| compound | symmetry | system | method | remark | result | experiment |
|---|---|---|---|---|---|---|
| GeSi3 | Fmm2 | (100) biaxial strain, ε = +1% | Tersoff (force field) | - | energy relative to the unstrained cell 2.228 meV/atom; mean in-plane stress, positive in tension 1.600 GPa | - |
| PdPtSi2 | Pmn2_1 | +3% equibiaxial strain in (001), other strain components zero | rSCAN | - | density of states within about 0.2 eV of the Fermi level 0.254 states/eV per atom | - |
| ferroferric oxide (Fe3O4) | Fd-3m | (110) biaxial strain, ε = -0.8% | PET-OMat-S (machine-learned potential) | not the ground state | volume 11.3 Å³/atom | unstrained Fe3O4 (Fd-3m): volume = 10.60 Å³/atom (298 K, diffraction) |
| RuSi2 | Fm-3m | at the lattice parameters of CoSi2 | DFT-LDA | without LO-TO splitting | highest zone-center phonon frequency 405 cm-1 | - |